Lattice constant a: calculated and measured

CsNbF6 (R-3)
- measured: 7.866 Å (diffraction)
- calculated, DFT (PBEsol): 7.974 Å
- calculated, DFT (PBE): 8.181 Å

RbReO4 (I41/a)
- measured: 5.803 Å (scheelite)
- measured: 5.805 Å (scheelite type)
- calculated, DFT (r2SCAN): 5.889 Å
- calculated, hybrid DFT (HSE06): 5.965 Å
- calculated, DFT (PBE): 5.997 Å

A15 Mo3Pt
- measured: 4.989 Å (A15)
- calculated, DFT (PBE): 5.009 Å
- calculated, DFT-LDA: 4.937 Å
- calculated, DFT (r2SCAN): 4.989 Å
- calculated, DFT (PBEsol): 4.957 Å

RbAgF3 (I4/mcm)
- measured: 6.339 Å (tetragonal distorted perovskite, 300 K, powder XRD)
- measured: 6.335 Å (powder, X-ray diffraction)
- calculated, DFT (PBEsol): 6.147 Å
- calculated, DFT (PBE): 6.291 Å
- calculated, DFT (r2SCAN): 6.171 Å

SrPtSi (P213)
- measured: 6.485 Å
- calculated, DFT (PBEsol): 6.472 Å
- calculated, DFT (PBE): 6.541 Å

A15 Ta3Au
- measured: 5.224 Å (A15)
- calculated, DFT (r2SCAN): 5.21 Å
- calculated, DFT (PBE): 5.237 Å
- calculated, DFT (PBEsol): 5.176 Å

LaBi2O4Cl (P4/mmm)
- measured: 3.955 Å (X-ray and neutron powder diffraction)
- calculated, DFT (PBEsol): 3.934 Å
- calculated, DFT (PBE): 3.988 Å
- calculated, DFT (r2SCAN): 3.953 Å

Zr2Fe3Ge (P63/mmc)
- measured: 5.02 Å (MgZn2 type)
- calculated, DFT-LDA: 4.913 Å
- calculated, DFT (r2SCAN): 5.014 Å
- calculated, DFT (PBE): 5.013 Å

Tl2MnGeTe4 (I-42m)
- measured: 8.399 Å (175 K, diffraction)
- calculated, DFT (PBEsol): 8.314 Å
- calculated, hybrid DFT (HSE06): 8.576 Å

HfV6Sn6 (P6/mmm)
- measured: 5.457 Å (single crystal, 295 K, single-crystal X-ray diffraction)
- calculated, DFT (r2SCAN): 5.415 Å

cubic CsPbBr3 (Pm-3m)
- measured: 5.874 Å (perovskite, high-temperature form)
- measured: 5.87 Å (diffraction)
- calculated, DFT-LDA: 5.786 Å
- calculated, DFT (r2SCAN): 5.944 Å
- calculated, hybrid DFT (HSE06): 5.961 Å
- calculated, DFT (PBE): 6.007 Å
- calculated, DFT (PBEsol): 5.868 Å

SrPdSn3 (I4mm)
- measured: 4.79 Å (diffraction)
- measured: 4.793 Å (X-ray powder diffraction)
- calculated, DFT (r2SCAN): 4.821 Å

TbHg (Pm-3m)
- measured: 3.69 Å (CsCl type)
- measured: 3.678 Å (diffraction)
- calculated, DFT (PBEsol): 3.689 Å

Rb3CrF6 (Fm-3m)
- measured: 9.03 Å (cubic high-temperature form)
- calculated, hybrid DFT (HSE06): 9.099 Å
- calculated, PBE+U: 9.214 Å

CaAg2Ge2 (I4/mmm)
- measured: 4.33 Å (ThCr2Si2 type)
- calculated, DFT (r2SCAN): 4.316 Å

EuAgP (P63/mmc)
- measured: 4.395 Å
- calculated, DFT (PBEsol): 4.31 Å